According to PBE, In substituting for Pb in rock-salt PbTe in Fm-3m (1 in 16) has a unit-cell edge length a of 6.556 Å, a mean distance between the dopant and its 6 nearest neighbours of 3.233 Å and a relative change in volume per atom of -0.604 %.
At the HSE06 level, high-temperature tetragonal niobium oxyphosphate shows a theoretical largest Eg near the Fermi energy of 4.826 eV and a theoretical HOMO-LUMO gap of 4.826 eV.
At the MACE-MPA-0 (machine-learned potential) level, Ga3Al3As5Sb in P3m1 shows a G_Hill of 30.25 GPa, a Hill-averaged Young's modulus of 78.86 GPa, a single-crystal elastic constant C11 of 107.7 GPa, a single-crystal elastic constant C12 of 49.83 GPa, a single-crystal elastic constant C13 of 37.76 GPa and a single-crystal elastic constant C33 of 136.7 GPa.
Measurements on GeO2 (rutile, P42/mnm) find a band gap of 4.68 eV (10 K, optical absorption). At the PBE0@PBE level, alpha-cristobalite GeO2 in P41212 shows a theoretical VBM–CBM gap of 6.08 eV.